Computed values

r2SCAN gives CdCu in Fd3̄m (remark: without LO-TO splitting) an ω_max(Γ) of 166 cm-1.
PET-OMat-S (machine-learned potential) predicts that ordered PdGa₀.₅Al₁.₅ in Fmm2 has a ΔHf of -0.50 eV/atom.
PET-MAD-S 1.6 (machine-learned potential) gives ordered Cd₀.₅Zn₀.₅Se₀.₅Te₀.₂₅S₀.₂₅ in P3m1 a wavenumber of the lowest-lying optical phonon at the Brillouin zone centre (negative if imaginary) of 28.74 cm-1.
PBE predicts that Ti3Mo5CN7 in Cm has a ΔHf of -0.79 eV/atom.
MACE-MPA-0 (machine-learned potential) predicts that RbCaCl3 in Pm-3m (remark: without LO-TO splitting) has an ω_max(Γ) of 247 cm-1.
LDA predicts that Al₃B₅N₆P₂ in P3m1 has a computed min. direct gap of 0.186 eV.
PBE gives Tm4LaFe10Si10 in I4/mmm a cell volume per atom of 15.0 A^3/atom.
PBEsol predicts that a sheet of InBiPBr (+1% biaxial strain in its plane) has a WF of 4.81 eV.
PBEsol predicts that IrMnB₂P₂ in P1 has a unit cell dimension a of 3.224 Å, a length of lattice vector b of 4.155 Å, a lattice constant c of 5.344 Å, a density of 8.083 g/cm³ and an average nearest-neighbor distance of 2.009 Å.
PBEsol predicts that TiGe3O8 in C2/m has a cell volume per atom of 9.7 A^3/atom.
GW (G0W0@PBE) gives ordered AlP₀.₂₅As₀.₇₅ in P4̄3m a computed band gap of 1.89 eV.
PBE predicts that ordered NaCl₀.₆I₀.₄ in C2/m (-1% biaxial strain parallel to (001)) has a conduction-band effective mass of 0.35 m_0.
r2SCAN predicts that SnHgSeTe in Pm (remark: doubtful: the k-mesh, or the interpolation on it, may be too coarse) has a DOS near EF (about ±0.2 eV) of 0.389 states/eV per atom.
MACE-MPA-0 (machine-learned potential) gives HgCd₅S₃Se₃ in Cm (+1% biaxial strain parallel to (001)) a strain energy Es of 0.929 meV/atom and a mean biaxial stress (tension positive) of 0.523 GPa.
As measured, SrHfO3 (Pnma) has a band gap of 6.1 eV (film, spectroscopic ellipsometry). HSE06@PBE gives strontium hafnate in Imma (-1.5% biaxial strain parallel to (001)) a computed min. direct gap of 5.792 eV.
MACE-MPA-0 (machine-learned potential) gives a 2D slab of TaSSe a mean 2D Young's modulus of 71.84 N/m.
PET-OMAD-S (machine-learned potential) gives Sn2HfZrO6 in R3m (at 6 GPa) a cell volume per atom of 13.6 A^3/atom.
PBEsol predicts that Zn₅V₄ in I4/mmm (-0.8% biaxial strain parallel to (001)) has an out-of-plane strain ε⊥ for the (001) orientation of 1.127 %.
PBE+U predicts that Cu2GaVSe4 in I-4 (on the lattice of Cu2GaAlSe4) has a maximum site-projected spin moment of 1.932 Bohr magnetons.
PBE gives Sc5In2N7 in I4/mmm (at 9 GPa) (remark: doubtful: the gap is so narrow that the bands may be crossed or inverted) a computed band gap of 0.12 eV.
Measurements on HfTiO4 (orthorhombic, Pbcn) find an optical gap of 3.42 eV (nanostructure, nanocrystalline sputtered film, allowed indirect transition, optical transmission). GW (G0W0@PBE) predicts that HfTiO4 in I-4m2 (at 12 GPa) has a computed band gap of 3.99 eV.
PBE gives TiMoMn2 in Fm-3m a cell volume per atom of 13.2 A^3/atom.
PBE predicts that Al₂YLaO₆ in Imm2 (remark: without LO-TO splitting) has an ω_max(Γ) of 724 cm-1.
vdW-DF-cx predicts that VHf₃O₈ in Pmmm (remark: doubtful) has a DOS near EF (about ±0.4 eV) of 0.213 states/eV per atom and a near-EF spin polarization of 99.80 %.
vdW-DF predicts that CuRhCs₄C₄ in P3̄m1 (+4.5% biaxial strain parallel to (112̄0)) has a strain energy Es of 37.72 meV/atom and a mean biaxial stress (tension positive) of 3.994 GPa.
LDA predicts that BSb in F-43m has a νH of 0.178, a hardness (Vickers, empirical estimate) of 13.83 GPa, a speed of sound (longitudinal, polycrystalline) of 6.062 km/s, an aggregate shear-wave velocity VS of 3.793 km/s and a Debye temperature ΘD from the average sound velocity of 481.1 K.
PBEsol predicts that SbTaO₄ in Cmmm (remark: doubtful) has a mean clamped-ion dielectric constant of 9.301.
rev-vdW-DF2 predicts that ScB₂N₃ in Cmcm (under 4 GPa) has a cell volume per atom of 9.1 A^3/atom.
PBE predicts that TaScS₂ in P3̄m1 ((112̄0) in-plane biaxial strain of +4.5%, no out-of-plane cell relaxation) (remark: doubtful) has a DOS near EF (about ±0.2 eV) of 0.307 states/eV per atom and a ⟨vF⟩ of 2.847 10⁵ m/s.
MACE-MPA-0 (machine-learned potential) gives Bi₄PO₄Cl in C2/m (-3% biaxial strain parallel to (001)) a strain energy Es of 12.30 meV/atom and a mean biaxial stress (tension positive) of -3.361 GPa.
PBE gives AuLi3Se2 in Cmme (remark: doubtful: it includes the strain energy of another functional's geometry) a ΔHf of -0.79 eV/atom.
LDA predicts that MoSeTe in P6̄m2 (+2.25% biaxial strain parallel to (0001)) (remark: doubtful: the gap is so narrow that the bands may be inverted) has a conduction-band effective mass of 0.64 m_0.